Computed values

With GGA-PBEsol, we obtain for chalcopyrite copper indium telluride a volume per atom of 29.6 Å^3/atom. When it is measured, the volume is 29.33 Å³/atom (diffraction).
Calculations on Ba2SH2 (P-3m1, trigonal) (under 8 GPa) with PET-MAD-S 1.6+D3(BJ) (machine-learned potential) yield a volume per atom of 21.6 Å^3/atom.
With r²SCAN, we obtain for Na7TaO6 (R3, rhombohedral) a volume per atom of 12.9 Å^3/atom.
Calculations on CaCdMgSi2 (I-4m2) with r²SCAN yield a volume per atom of 21.2 Å^3/atom.
Calculations on ordered Ba0.75Ca0.25Se (P4/mmm, tetragonal) with LDA yield a volume per atom of 32.1 Å^3/atom.
Calculations on Zr2NiP (Amm2, orthorhombic) with r²SCAN yield a volume per atom of 16.7 Å^3/atom.
With r2SCAN+D3(BJ), we obtain for ZnV2O6 (Amm2) a volume per atom of 14.7 Å^3/atom. When ZnV2O6 (C2) is measured, the volume is 11.07 Å³/atom (diffraction).
With HSE, we obtain for W2ZnO4 (Fd-3m, cubic) (under biaxial strain of -1.5% in the (111) plane) a volume per atom of 10.9 Å^3/atom.
Calculations on ordered Zn0.75Cd0.25As2 (P-3m1, trigonal) with LDA yield a volume per atom of 18.7 Å^3/atom.
Calculations on ordered CsRb0.5K0.5ClF (P2/m, monoclinic) with PET-MAD-S 1.6+D3(BJ) (machine-learned potential) yield a volume per atom of 31.8 Å^3/atom.
Calculations on TaNbSiC3 (P3m1, trigonal) with PET-OMat-S (machine-learned potential) yield a volume per atom of 13.1 Å^3/atom.
With HSE, we obtain for ordered Sc0.6Ga0.2Al0.2N (I4mm, tetragonal) a volume per atom of 10.4 Å^3/atom.
With r²SCAN, we obtain for yttrium nickel borocarbide (I4/mmm, tetragonal) a volume per atom of 10.7 Å^3/atom.
With HSE, we obtain for Ba2MgInZn2Ga4 (C222, orthorhombic) a volume per atom of 24.1 Å^3/atom.
Calculations on ScInSb2Se6 (R3m, rhombohedral) with LDA yield a volume per atom of 24.7 Å^3/atom.
With MACE-MPA-0 (machine-learned potential), we obtain for infinite-layer SrCuO2 a volume per atom of 13.6 Å^3/atom.
Calculations on LaCo3B2 (P6/mmm) with LDA+U yield a volume per atom of 10.8 Å^3/atom.
With GGA-PBEsol, we obtain for InGaO3 II (-1.5% [11-20] uniaxial strain) a volume per atom of 11.5 Å^3/atom. As measured, unstrained InGaO3 (P63/mmc) has a volume of 11.42 Å³/atom (diffraction).
Calculations on scandium dioxide (P-1, triclinic) (+2% [001] uniaxial strain) with HSE yield a volume per atom of 11.0 Å^3/atom.
With HSE06+D3(BJ), we obtain for Sn2TiSe4Te2 (C2/m, monoclinic) (under 1.5 GPa) a volume per atom of 24.1 Å^3/atom.
With r²SCAN, we obtain for ordered AlP0.25As0.5Sb0.25 (R3m, rhombohedral) (+2% [0001] uniaxial strain) a volume per atom of 24.1 Å^3/atom.
With r²SCAN, we obtain for MgCu2SiSe3Te (Cm) a volume per atom of 23.3 Å^3/atom.
Calculations on RhAg3Zn4 (P4/mmm, tetragonal) with r²SCAN yield a volume per atom of 14.9 Å^3/atom.
With LDA, we obtain for ZnSnP2 (P-4m2) a volume per atom of 21.6 Å^3/atom.
With r²SCAN, we obtain for RbAg2AuS2 (C2/m, monoclinic) (under biaxial strain of +1.6% in the (010) plane) a volume per atom of 29.0 Å^3/atom.
With PET-MAD-S 1.6 (machine-learned potential), we obtain for HfZrNbN3 (P-6m2, hexagonal) a volume per atom of 11.4 Å^3/atom.
With r2SCAN+rVV10, we obtain for Sn2MoS2Se4 (P-3m1) (remark: doubtful: two programs disagree under rVV10) a volume per atom of 24.0 Å^3/atom.
Calculations on TaNbMn (Imma, orthorhombic) with MACE-MPA-0 (machine-learned potential) yield a volume per atom of 15.8 Å^3/atom.
Calculations on TaNbMo (Imma) with r2SCAN+SOC yield a volume per atom of 17.7 Å^3/atom.
Calculations on SrMgGaGe2 (I-4m2, tetragonal) with optB86b-vdW yield a volume per atom of 22.6 Å^3/atom.
Calculations on PbSiO4 (P2/c, monoclinic) with r2SCAN+rVV10 yield a volume per atom of 10.4 Å^3/atom.
With GGA-PBEsol, we obtain for ordered Sn0.25Si0.25Ge0.5 (P-4m2, tetragonal) (under 1 GPa) a volume per atom of 24.2 Å^3/atom.